DFT results

With DFT (r2SCAN), we obtain for CsPbBr3 (cesium lead bromide) [P4/mbm, No. 127] (under uniaxial strain of -2% in the [100] direction) a volume per atom of 41 Å³ per atom. As measured, unstrained CsPbBr3 (Pnma) has a volume of 39.83 Å³/atom (diffraction).
Calculations on TlLaIn2Cl6 [R3, No. 146] with hybrid DFT (HSE06) yield a volume per atom of 37 Å³ per atom.